1. face-centered cubic copper: PBE+D3 cell volume per atom 11.3 Å³/atom; vs measured: volume = 11.81 Å³/atom (diffraction)
2. Zn6P3Br2Cl [P31m, No. 157]: r2SCAN+D4+SOC cell volume per atom 23.1 Å³/atom
3. GaInAsBi [R3m]: PET-MAD-S 1.6 (machine-learned potential) cell volume per atom 30.2 Å³/atom
4. ordered In0.5Ga0.5AlSb0.5As2.5 [Cm, No. 8]: DFT (PBEsol) cell volume per atom 25.1 Å³/atom
5. 24H-cadmium diiodide [P3m1, No. 156]: PBE+D3(BJ) cell volume per atom 35.4 Å³/atom; vs measured: volume = 35.47 Å³/atom (diffraction)
6. beta-zirconium monosilicide [Cmcm, No. 63]: MACE-MPA-0 (machine-learned potential) cell volume per atom 17.6 Å³/atom; vs measured: volume = 17.49 Å³/atom (diffraction)
7. ordered GaAlSe2.5S0.5 [Cm, No. 8]: DFT (PBEsol) cell volume per atom 21.5 Å³/atom
8. rutile SnO2 [P42/mnm]: PET-OMAD-S (machine-learned potential) cell volume per atom 12.2 Å³/atom; vs measured: volume = 11.97 Å³/atom (diffraction)
9. SiGe3O8 [P3m1]: SevenNet-0 (machine-learned potential) cell volume per atom 20.1 Å³/atom
10. rock-salt lithium chloride: DFT (PBE) cell volume per atom 17.0 Å³/atom; vs measured: volume = 17.00 Å³/atom (diffraction)
11. Ga2Al4NP2As3 [Cm, No. 8]: DFT-LDA cell volume per atom 19.1 Å³/atom
12. AlGaZnO4 [Imma]: DFT (PBEsol) cell volume per atom 9.9 Å³/atom
13. ordered Hg0.5Zn0.5Te [P3m1, No. 156]: DFT (PBE) cell volume per atom 33.1 Å³/atom
14. SnFeAs [Pmn21, No. 31]: DFT (PBEsol) cell volume per atom 17.4 Å³/atom
15. NbTa2Ge4Si2 [C222, No. 21]: DFT (PBE) cell volume per atom 15.8 Å³/atom
16. ZrTiGe2O8 [Immm]: rigid-ion Morse (force field) cell volume per atom 10.5 Å³/atom
17. ordered Sc0.6Al0.3In0.1N [Pm, No. 6]: PET-MAD-S 1.6 (machine-learned potential) cell volume per atom 10.5 Å³/atom
18. ordered Ta0.5Nb0.5Bi [Pc, No. 7]: DFT (PBEsol) cell volume per atom 22.7 Å³/atom
19. ordered Sn0.5Ge0.5O2 [P21/c, No. 14]: DFT (PBEsol) cell volume per atom 9.9 Å³/atom
20. ThTi2O6 [C2/m]: r2SCAN meta-GGA cell volume per atom 12.9 Å³/atom; vs measured: volume = 12.84 Å³/atom (diffraction)
21. Cu4Ag2NiCo [Pm, No. 6]: r2SCAN meta-GGA cell volume per atom 12.9 Å³/atom
22. Co9MoNb2 [R3m, No. 160]: SevenNet-l3i5 (machine-learned potential) cell volume per atom 11.9 Å³/atom
23. KLaNb2O6 [P4/mmm]: SevenNet-0 (machine-learned potential) cell volume per atom 13.7 Å³/atom
24. zinc-blende hafnium(IV) carbide: PET-OMAD-S (machine-learned potential) cell volume per atom 15.6 Å³/atom
25. AuYGe [P63mc, No. 186]: DFT (PBE) cell volume per atom 21.2 Å³/atom; vs measured: volume = 20.52 Å³/atom (diffraction)
26. Ni4WTi [C2/m, No. 12]: PET-OMat-S (machine-learned potential) cell volume per atom 12.3 Å³/atom
27. GaInNSb [R3m, No. 160]: PET-MAD-S 1.6 (machine-learned potential) cell volume per atom 21.7 Å³/atom
28. NbW3S8 [Pm]: rev-vdW-DF2 cell volume per atom 18.4 Å³/atom
29. Na2TaNbO6 [R3]: SevenNet-l3i5+D3(BJ) (machine-learned potential) cell volume per atom 12.1 Å³/atom
30. antiferrodistortive strontium titanium trioxide: DFT (PBE) cell volume per atom 12.2 Å³/atom; vs measured: volume = 11.84 Å³/atom (diffraction)
31. hexagonal niobium disilicide: DFT (PBEsol) cell volume per atom 14.4 Å³/atom; vs measured: volume = 14.60 Å³/atom (diffraction)
32. Sc3AlN4 [Pm-3m]: DFT-LDA cell volume per atom 10.3 Å³/atom